Within PBEsol with ACBN0's U's, YCuTe2 (P2/m) is found to have a calculated band gap by ACBN0 of 0.60 eV. Experiment gives YCuTe2 (low-temperature trigonal, P-3m1) a band gap of 0.6 eV (ceramic).

Within r²SCAN, a neutral Bi monovacancy in La₃BiS₆ (lanthanum bismuth sulfide) (No. 148) is found to have a change of the net moment by a vacancy of 1 μB.

CsAs₃O₈ (No. 15) was studied in r2SCAN+rVV10 for the defects, against the other code's G0W0 band edges, where its p-type doping limit above G0W0's valence-band top equals 2.15 eV.

Within r2SCAN+rVV10, the (0001) surface plane of rhombohedral tetraaluminium tricarbide (No. 166) is found to have a semilocal electron affinity of 2.49 eV and a semilocal ionisation energy of 4.15 eV.

K₂ZnGeS₄ (No. 82) was studied in DD-r2SCANH with spin-orbit coupling, where its calculated band gap equals 4.46 eV.

The (100) surface plane of Hf₃Pd₄As₄ (hafnium palladium arsenide) (No. 6) was studied in r²SCAN, where its surface energy equals 1.21 J/m2.

The (112) surface of Nb4W5 (I4/mmm) was studied in r²SCAN, where its surface energy equals 3.14 J/m2.

lithium monouranate (No. 62) was studied in r²SCAN, where its density equals 6.44 g/cm³, its energy above competing phases equals -48 meV/atom and its cohesive energy equals 5.77 eV/atom.

HfZn₂Al intermetallic (No. 123) was studied in r²SCAN, where its mean energy of a set of vacancies equals 2.05 eV.

Within r²SCAN, the (0001) surface plane of Zr₃Ru₃Ge₂B (No. 189) is found to have a surface energy of 2.44 J/m2.

Within r²SCAN, the (100) surface plane of scandium(III) molybdate (No. 60) is found to have an ionization potential of 8.46 eV.

The (100) surface plane of Ca₃Ni₄Ge₄ (calcium nickel germanide) (No. 71) (NM calculation) was studied in r²SCAN, where its surface energy equals 0.95 J/m2.

double perovskite Ba₂CaTeO₆ was studied in r2SCAN+U, scaled to measurement, where its energy of Mn²⁺'s emission from r2SCAN+U equals 2.32 eV.

Within r2SCAN+rVV10, IrCd₇In₁₆Ge₈As₃₂ (No. 42) is found to have a volume of 26.3 Å³/atom.

β-NaFeO2-type magnesium silicon nitride was studied in G₀W₀@r2SCAN, where its calculated least direct gap by G0W0 with spin-orbit coupling equals 6.76 eV and its calculated excess of the least direct gap over the band gap by G0W0 with spin-orbit coupling equals 0.45 eV.

Eu₂H₃I (No. 164) was studied in r2SCAN+rVV10, where its formation energy equals -1.03 eV/atom.

Rb2Mo3O10 (C2/c) was studied in r²SCAN, where its volume equals 17.6 Å³/atom.

Within r2SCAN+rVV10, yttrium(III) fluoride (No. 165) is found to have a density of 5.34 g/cm³, an energy above competing phases of 21 meV/atom and a cohesive energy of 6.27 eV/atom. When YF3 (Pnma) is measured, the density is 5.069 g/cm³ and the cohesive energy is 6.14 eV per atom (heats of formation).

HgGa4As4S (R3m) was studied in HSE06+D3, where its calculated band gap equals 1.29 eV.

Rh2In3 (P-3m1) was studied in r²SCAN, where its formation energy equals -0.46 eV/atom.

Within r²SCAN, Mn₄FeGa intermetallic (No. 65) is found to have a largest atomic moment of 3.37 μB, a magnetisation of 0.00 T, a size of the spin polarisation at Fermi level of 0.00 % and a lead of parallel spins over the best other order of -194 meV per magnetic atom.

Within r²SCAN, the (211) surface plane of Tm₂Cu₂Hg intermetallic (No. 127) is found to have a surface energy of 1.26 J/m2.

The (100) surface plane of samarium dititanate (No. 227) was studied in r2SCAN+rVV10 (remark: 4f levels left out), where its semilocal ionisation energy equals 2.80 eV and its semilocal electron affinity equals -0.51 eV.

Y₂AlS (yttrium aluminum sulfide) (No. 63) was studied in r²SCAN, where its formation energy equals -1.38 eV/atom.

Within r²SCAN, the (10-1) surface plane of K₄Be₃O₅ (potassium beryllium oxide) (No. 15) is found to have a surface energy of 0.44 J/m2.

Within r²SCAN, the (100) surface plane of V₂Sb (vanadium antimonide) (No. 139) (remark: on (100), with the saddle 1.05 eV below the gas) is found to have a barrier to splitting gaseous H2O in r2SCAN of 0.00 eV.

Within r²SCAN, the (111) surface plane of SrRhPtSn₂ intermetallic (No. 129) is found to have a work function of 3.86 eV.

Within r2SCAN+rVV10, PbSn(BO3)2 (R-3) is found to have a bulk modulus of 126 GPa.

Within r2SCAN+rVV10, Ba3InN (C2/m) is found to have a density of 5.10 g/cm³, an energy above competing phases of -11 meV/atom, a cohesive energy of 3.46 eV/atom and a states at Fermi level of 0.41 per eV per atom.

Within HSE06, Na₄WO₅ (sodium tungsten oxide) (No. 2) is found to have a calculated least direct gap of 5.07 eV.

The (001) surface plane of CaHfRh₄Si₄ (calcium hafnium rhodium silicide) (No. 123) was studied in r²SCAN, where its surface energy equals 1.42 J/m2.

Ca₃YPt₄ intermetallic (No. 139) was studied in r²SCAN, where its bulk modulus equals 85 GPa.